Computed values

Compound; Space group; System; Theory; Result; experimental value
cubic CsGeCl3; Pm-3m; start: HSE06; derived from G0W0@HSE06; ΔE_g (G₀W₀ − HSE06) 0.64 eV; -
LiN2; P63/mmc; -; r²SCAN; "mass per unit volume 2.06 g/cm³; formation energy with respect to competing phases -16 meV per atom; cohesion energy 4.00 eV per atom; density of states at the Fermi energy 0.35 per eV per atom"; -
VHfF₆; R3̄; -; r2SCAN+U; "mass per unit volume 4.42 g/cm³; formation energy with respect to competing phases -1 meV per atom"; -
Ni₉Ti₂Hf; R3m; -; GGA-PBE; "mass per unit volume 9.11 g/cm³; formation energy with respect to competing phases 15 meV per atom; cohesion energy 5.47 eV per atom; density of states at the Fermi energy 0.30 per eV per atom"; -
Tc₃CrLaSr₃O₁₂; P1; -; r2SCAN+U; net magnetization 0.0 μ_B/atom; -
K₄MoO₈S; F222; -; r²SCAN; "mass per unit volume 2.69 g/cm³; formation energy with respect to competing phases 31 meV per atom; cohesion energy 4.61 eV per atom"; -
HfCs₂S₃; C2/m; -; r²SCAN; computed bandgap 2.4 eV; -
T2-Nb₅SiB₂; -; -; r²SCAN; net magnetization 0.0 μ_B/atom; -
VCsF₄; P4/mmm; -; r2SCAN+U+rVV10; net magnetization 0.0 μ_B/atom; -
Co₂SiSe₄; Pban; -; r2SCAN+rVV10; ΔE_f -0.3 eV per atom; -
FeO (iron(II) oxide); C2/m; -; r2SCAN+U; volume 11 Å3/atom; FeO (R-3m): volume 10.05 Å³/atom (10 K, diffraction)
NaLi₃S₂O₈; R3̄m; -; HSE; "computed smallest direct gap 7.69 eV; mass per unit volume 2.92 g/cm³"; -
SnLaTe; I4/mmm; -; GGA-PBE; net magnetization 0.0 μ_B/atom; -
RbSiON; Iba2; -; r²SCAN; ΔE_f -1.8 eV per atom; -
TiBe2; P6/mmm; -; r²SCAN; ΔE_f -0.2 eV per atom; -
WRuKO₆; F4̄3m; -; r²SCAN; net magnetization 0.0 μ_B/atom; -
SrZnOS (strontium zinc oxysulfide); I2₁2₁2₁; -; r2SCANh; computed bandgap 3.5 eV; -
OsCu₂Na₃O₆; C2/m; -; r²SCAN; "largest atomic magnetic moment 1.29 μ_B; J_s 0.00 T; FM stabilisation energy against the most favourable competing order -137 meV per magnetic atom"; -
PtNaGe; P2₁3; -; r²SCAN; volume 23 Å3/atom; -
MnH2BO3(OH); P21; -; GGA-PBE; "mass per unit volume 2.34 g/cm³; formation energy with respect to competing phases 69 meV per atom; cohesion energy 4.73 eV per atom"; -
SrB₂O₄ (strontium metaborate); C2; -; r2SCAN+rVV10; ΔE_f -2.9 eV per atom; -
CsTaF₆ (cesium hexafluorotantalate); R3̄; -; HSE; computed bandgap 8.7 eV; -
RuScNi₂O₆; R3; -; r2SCAN+U; volume 11 Å3/atom; -
Cr₃Ag₄K₂O₁₂; C2/m; -; r2SCAN+U; ΔE_f -1.4 eV per atom; -
ZrTe₃ (zirconium tritelluride); P2₁/m; -; r2SCAN+D4; "mass per unit volume 6.58 g/cm³; formation energy with respect to competing phases -10 meV per atom; density of states at the Fermi energy 0.30 per eV per atom"; density 6970 kg/m³
CuKH₂; I4/mcm; -; GGA-PBE; computed smallest direct gap 1.57 eV; -
RuNbO4; Cmmm; -; r²SCAN; "mass per unit volume 6.35 g/cm³; cohesion energy 6.05 eV per atom; density of states at the Fermi energy 0.263 per eV per atom"; -
K₂SiF₆ (potassium hexafluorosilicate); P3̄m1; -; HSE; "computed smallest direct gap 9.69 eV; mass per unit volume 2.90 g/cm³; formation energy with respect to competing phases 12 meV per atom"; "K2SiF6 (Fm-3m): optical gap 9.6 eV (powder, 7.3 K, exciton peak in synchrotron VUV luminescence excitation spectrum); K2SiF6 (hieratite, Fm-3m): density 2.75 g/cm³"
VCrRh6; P63/mmc; -; r²SCAN; "largest atomic magnetic moment 2.49 μ_B; J_s 0.00 T; absolute spin polarisation at the Fermi level 0.0 %; FM stabilisation energy against the most favourable competing order -31 meV per magnetic atom"; -
CdMoTeO₆ (cadmium telluromolybdate); P4̄2₁m; -; HSE; computed bandgap 4.3 eV; band gap 3.59 eV (tetragonal)
double perovskite IrMgGd₂O₆; -; -; r²SCAN; "largest atomic magnetic moment 6.85 μ_B; J_s 1.29 T; FM stabilisation energy against the most favourable competing order -8 meV per magnetic atom"; -
Na₂CO₃ (sodium carbonate); Pmmn; -; GGA-PBE; volume 13 Å3/atom; Na2CO3 (C2/m): volume 11.39 Å³/atom (110 K, diffraction)